Crystal	Symmetry	Case	Theory	Remark	Result	observed
ordered SnSe₀.₄Te₀.₆	Immm	-	DFT (PBEsol)	-	enthalpy of formation -0.34 eV atom⁻¹	-
Mn2GeSn	P4/mmm	-	DFT (PBEsol)	not the ground state	theoretical density 8.790 g cm⁻³; average nearest-neighbor distance ⟨d_NN⟩ 2.577 angstrom; lattice parameter a 2.931 angstrom; lattice constant c 6.625 angstrom; average distance from the Sn site to its 14 nearest neighbors 2.927 angstrom	-
Pd₈Ag	I4/mmm	+2.4% biaxial strain in the (001) plane	EAM (force field)	-	volume 15.1 Å^3/atom	-
MnGa2S2Se2	P1	-	LC-ωPBE	-	Debye temperature from elastic constants 279.9 K	-
Cs₄AsI	P4/mmm	P2/m order with 67% unlike pairs	HSE06 hybrid DFT	-	calculated VBM–CBM gap 0.28 eV	-
Pb2Zn2SeTe3	P3m1	-	r2SCANh	-	calculated VBM–CBM gap 1.17 eV	-
Sr₃Zn₄Si₂	C2/m	at 1.5 GPa	OFR2	-	calculated VBM–CBM gap 0.00 eV	-
AuBiOS	Cmme	-	GAM	-	R at 589 nm 34.45 %; RI at 589 nm 3.665; k at 589 nm 0.776; RI at 193 nm 1.532; k at 193 nm 1.998	-
SrBaHfVO6	F-43m	-	DFT-LDA	-	total magnetic moment per atom 0.10 Bohr magnetons per atom	-
BeCdSnO₄	I-4	-	HSE06 hybrid DFT	-	enthalpy of formation -1.76 eV atom⁻¹	-
Rb₂CsYF₆	Fm-3m	-	r2SCAN meta-GGA	-	calculated VBM–CBM gap 6.11 eV	-
ordered Ta₀.₅Nb₀.₅N	Imm2	-1% biaxial strain in the (001) plane	DFT (PBEsol)	-	strain-induced change in total energy 5.952 meV atom⁻¹; average in-plane stress (tensile positive) -8.834 GPa	-
Ba3RuO6	C2/m	-	DFT (PBEsol)	-	total magnetic moment per atom 0.20 Bohr magnetons per atom	-
1T-titanium(IV) selenide	-	+1.5% uniaxial strain along [11-20]	DFT-LDA	-	DOS near E_F (about ±0.2 eV) 0.323 states/eV per atom; average electron speed at the Fermi level 3.997 10⁵ m/s; strain-induced change in total energy 1.551 meV atom⁻¹; uniaxial stress (+ tensile, − compressive) 1.654 GPa	-
Ba2TiNbO6	P4/mmm	+3.38% shear strain between [100] and [001]	r2SCAN meta-GGA	-	average nearest-neighbor distance ⟨d_NN⟩ 2.173 angstrom; shortest bond length from O to its first coordination sphere 2.024 angstrom; largest O–ligand distance in the first coordination shell 2.027 angstrom	-
Y₂Si₂O₇ (YDS)	Fd-3m	-	BLYP	-	volume 10.6 Å^3/atom	Y2Si2O7 (C2/m): volume 12.91 Å³/atom (100 K, diffraction)
CoPd7Si2	I4/mmm	-	DFT-LDA	doubtful	DOS near E_F (about ±0.2 eV) 0.844 states/eV per atom; near-E_F spin polarization -65.95 %	-
Zr₂HfSn₂Se₁₀	P3m1	-	v2-sregTM	-	hole eff. mass (directional harmonic avg.) 0.311 m0	-
ordered InP₀.₄As₀.₆	I-4m2	+0.8% biaxial strain in the (110) plane	GFN1-xTB (tight binding)	-	strain-induced change in total energy 0.599 meV atom⁻¹; average in-plane stress (tensile positive) 0.439 GPa	-
wolframite-type NiMoO4	P2/c	-	LDA+U	-	total magnetic moment per atom 0.33 Bohr magnetons per atom	-
Sr₂RuMnO₆	P4/mbm	-	mBEEF	doubtful: it includes the strain energy of another functional's geometry	ΔE vs. I4/m order -48.96 meV atom⁻¹	-
C₁₂H₁₁Cl₃CoN₆	P-1	at 1 GPa	PBEsol+DMFT	-	largest paramagnetic-state d-shell local moment at long times 2.829 μ_B; highest instantaneous on-site magnetic moment of the d electrons 2.862 μ_B	-
Heusler MnCu₂Sb	-	-	DFT (PBEsol)	-	total magnetic moment per atom 0.95 Bohr magnetons per atom	-
PtRh₄	I4/m	-	DFT (PBEsol)	-	incompressibility 295 GPa	-